With r2SCAN+rVV10, we obtain for orthorhombic Co2Si(100) on top of orthorhombic GeAsSe(001) a minimum atom–atom distance between film and substrate of 2.20 Å and an interfacial dipole energy of -0.954 eV.
With r2SCAN+rVV10, we obtain for tetragonal Mo2B(211) on top of AlB2-type YSi2(10-10) a work of separation of 3.60 J/m2, a minimum atom–atom distance between film and substrate of 2.09 Å and a work function of Mo2B minus that of YSi2 of 0.242 eV.
Calculations on Fm-3m PbS(100) on Fm-3m MgSe(100) with r2SCAN+rVV10 with HSE06 band edges yield a VBO (PbS − MgSe) of 0.422 eV and a CBO (PbS − MgSe) of -1.67 eV.
With r2SCAN, we obtain for monoclinic FeY2C2 in C2/m a calculated bandgap of 0.0 eV.
Calculations on cubic LuNiSb(100) covered by cubic TiC(100) with r2SCAN+rVV10 with HSE06 band edges (remark: this method failed a lab check: a barrier's change between two metals on one substrate) yield an n-SBH of 0.308 eV and a p-SBH of 0.0361 eV.
Calculations on antifluorite Li2O(111)/cubic Si(111), coincidence cell 2 with r2SCAN+rVV10 with HSE06 band edges yield a VBO (Li2O − Si) of -3.48 eV and a CBO (Li2O − Si) of 2.08 eV.
With r2SCAN+rVV10, we obtain for tetragonal TiAl3(001) on top of orthorhombic La3TaO7(100) a minimum atom–atom distance between film and substrate of 1.83 Å.
Calculations on half-Heusler YPtSb(110)/orthorhombic LaGaO3(100) with r2SCAN+rVV10 with HSE06 band edges yield a VBO (YPtSb − LaGaO3) of 3.78 eV and a CBO (YPtSb − LaGaO3) of -1.08 eV.
With r2SCAN+rVV10 with HSE06 band edges, we obtain for cubic LaN(100) covered by L12 HfIr3(100) (remark: this method failed a lab check: a barrier's change between two metals on one substrate) an n-SBH of -0.499 eV and a p-SBH of 1.14 eV.
With r2SCAN+rVV10, we obtain for P63/mmc Tb(0001) on Imma Zn2SnO4(011) [spinel (111)], fit 2 (remark: this method failed a lab check: work of separation) a work of separation of 5.90 J/m2.
With r2SCAN+rVV10, we obtain for bcc Nb(110) on top of rhombohedral Ni3C(01-12) a work of separation of 4.52 J/m2, a minimum atom–atom distance between film and substrate of 2.36 Å and a work function of Nb minus that of Ni3C of 0.108 eV.
Calculations on hexagonal InN(11-20) covered by hexagonal NbN(10-10) with r2SCAN+rVV10 with HSE06 band edges (remark: this method failed a lab check: a barrier's change between two metals on one substrate) yield an n-SBH of -0.817 eV and a p-SBH of 1.50 eV.
Calculations on the W(110)/scheelite-structured PbWO4(101) interface with r2SCAN+rVV10 with HSE06 band edges yield an n-SBH of 1.73 eV.
With r2SCAN+rVV10, we obtain for orthorhombic YSi(111) on top of tetragonal ZnF2(110) a minimum atom–atom distance between film and substrate of 2.25 Å and an interfacial dipole energy of -0.843 eV.
With r2SCAN+rVV10 with HSE06 band edges, we obtain for ferroelectric orthorhombic ZrO2(110)/cubic CdSe(110) a VBO (ZrO2 − CdSe) of -1.99 eV and a CBO (ZrO2 − CdSe) of 2.12 eV.
Calculations on 1L-antimonene/1L-PtS2 with HSE06 with r2SCAN's spin-orbit shift yield a calculated energy gap of PtS2 of 2.62 eV and a calculated energy gap of antimonene of 1.47 eV.
With r2SCAN+rVV10 with HSE06 band edges, we obtain for tetragonal Sm2O2Te(101)/cubic Si(100), coincidence cell 3 (remark: 4f levels left out) a VBO (Sm2O2Te − Si) of -0.445 eV and a CBO (Sm2O2Te − Si) of 0.465 eV.
With r2SCAN with HSE06 band edges, we obtain for amorphous HfO2 with a Sb3Al metal gate (remark: a learned potential made the glass; doubtful) a p-SBH of 4.12 eV.
With r2SCAN+rVV10, we obtain for α-ZnAl2S4(110) on top of cubic BN(110) a work of separation of 0.362 J/m2, a minimum atom–atom distance between film and substrate of 1.98 Å and an interfacial dipole energy of 0.166 eV.
Calculations on fcc Cu(100) on top of monoclinic Ca3V2O8(11-2) with r2SCAN+rVV10 (remark: this method failed a lab check: work of separation) yield a work of separation of 0.950 J/m2.
Calculations on tetragonal ordered Ba3Sb0.5P1.5 in I-42d with r2SCAN yield a rigidity modulus of 14 GPa and a Young's modulus E of 36 GPa.
Calculations on tetragonal VNi3(112) on top of orthorhombic NiSi(011) with r2SCAN+rVV10 yield a work of separation of 4.07 J/m2, a minimum atom–atom distance between film and substrate of 2.10 Å and a work function of VNi3 minus that of NiSi of 0.318 eV.
Calculations on GaAs0.6875P0.25Sb0.0625/MgS0.8125Se0.1875 on Ge(110) with HSE06 with spin–orbit coupling (remark: this method failed a lab check: barrier for electrons) yield a CBO (MgS0.8125Se0.1875 − GaAs0.6875P0.25Sb0.0625) of 0.401 eV.
With r2SCAN+rVV10 with HSE06 band edges, we obtain for rhombohedral SrCN2(01-12) covered by trigonal HfTe2(0001) (remark: this method failed a lab check: a barrier's change between two metals on one substrate) an n-SBH of 3.77 eV and a p-SBH of 0.641 eV.
Calculations on 1L-MoSSe/1L-PbBi2Te4 with r2SCAN+rVV10 yield an interlayer binding energy of 15.3 meV Å⁻², an interlayer separation of 3.57 Å and an interface dipole potential step of 0.0178 eV.
With r2SCAN+rVV10 with HSE06 band edges, we obtain for Pnma YF3(101) on C2/c NdNbO4(22-1) (remark: 4f levels left out) a VBO (YF3 − NdNbO4) of -2.85 eV and a CBO (YF3 − NdNbO4) of 2.28 eV.
With r2SCAN, we obtain for NaNi4Zn8 in I4/mmm a rigidity modulus of 50 GPa and a Young's modulus E of 130 GPa.
Calculations on defect chalcopyrite zinc gallium telluride with r2SCAN+rVV10 yield a bulk modulus B0 of 37 GPa. Experiment gives ZnGa2Te4 (alloy, I-42m) a bulk modulus of 39.8 GPa (295 K, diamond-anvil X-ray diffraction to 12.1 GPa).
With r2SCAN+rVV10 with HSE06 band edges, we obtain for F-43m ZnS(110) on P4mm PbTiO3(100) a VBO (ZnS − PbTiO3) of 0.568 eV and a CBO (ZnS − PbTiO3) of 1.11 eV.
With r2SCAN+rVV10 with HSE06 band edges, we obtain for tetragonal CuInS2(110)/orthorhombic La2TiO5(001) a VBO (CuInS2 − La2TiO5) of 2.46 eV and a CBO (CuInS2 − La2TiO5) of -1.44 eV.
With r2SCAN+rVV10, we obtain for hexagonal Ru(0001) on top of tetragonal CdAs2(110), coincidence cell 2 a minimum atom–atom distance between film and substrate of 2.39 Å and an interfacial dipole energy of 1.09 eV.
Calculations on hexagonal Ti(0001) on top of orthorhombic Sb2S3(101) with r2SCAN+rVV10 (remark: this method failed a lab check: work of separation) yield a work of separation of 3.53 J/m2.